[PBEsol] Ga₆AlP₃As₄ (R3m, no. 160), +3% uniaxial deformation along [112̄0], cell otherwise fixed: electron band mass = 0.09 mₑ
[PBE] Na₃FeO₄ (Pmn2₁, no. 31), -0.8% (001) biaxial strain: total magnetic moment per atom = 0.4 Bohr magnetons per atom
[PBE] Mg₂CdZn₃S₆ (P3m1, no. 156): theoretical VBM–CBM gap = 1.9 eV
[LAK] Sn3SiC4 (P-43m): theoretical lowest direct band-gap energy E_dir = 2.234 eV
[optB88-vdW] InAlO₃ (Imma, no. 74), +1% (010) biaxial strain: theoretical VBM–CBM gap = 1.6 eV
[PBE] PdCo2Si6 (P-3m1): near-Fermi-level density of states (DOS, window half-width ≈ 0.2 eV) = 0.250 states/eV per atom
[PET-OMat-S (machine-learned potential)] Mo2Co3Ni3 (Pmmm): Hill-averaged shear modulus GH = 101.6 GPa, E_VRH = 266.0 GPa
[mBJ] PbAl₂ZrO₆ (P4/mmm, no. 123): theoretical lowest direct band-gap energy E_dir = 3.266 eV
[PBEsol] B2 HfCo (Pm3̄m, no. 221) (remark: doubtful): near-Fermi-level density of states (DOS, window half-width ≈ 0.2 eV) = 0.979 states/eV per atom, degree of spin polarisation around EF = -9.05 %
[PET-OMat-S (machine-learned potential)] CaMg₂Bi₂ (P3̄m1, no. 164): mean atomic volume = 31 Å³/atom; vs observed: volume = 29.57 Å³/atom (173 K, diffraction)
[GFN1-xTB (tight binding)] Co3RuSi8 (Pmmm): Hill-averaged shear modulus GH = 36.77 GPa, E_VRH = 102.5 GPa
[r2SCAN] Sc₃In₂GaN₆ (R3, no. 146): lowest zone-centre optic mode frequency (negative when imaginary) = 107.3 cm⁻¹, mean clamped-ion dielectric constant = 6.276, static refractive index n(0) averaged over directions = 2.505
[PBE0@PBE] YLuO₃ (P3m1, no. 156): theoretical lowest direct band-gap energy E_dir = 6.613 eV
[r2SCAN] CrSi (P63/mmc), no spin: near-Fermi-level density of states (DOS, window half-width ≈ 0.4 eV) = 0.988 states/eV per atom
[r2SCAN] Ba₂LaSbO₆ (R3̄, no. 148), +1% (0001) biaxial strain (remark: doubtful): electron band mass = 0.68 mₑ
[PBEsol] GeSiCSn (P3m1, no. 156): heat of formation = 0.4 eV per atom